Simulation summary

In experiments on CuAl2O4 (Fd-3m), the volume is 9.40 Å³/atom (diffraction). According to BEEF-vdW, CuAl2O4 spinel has an atomic volume of 9.8 Å³/atom.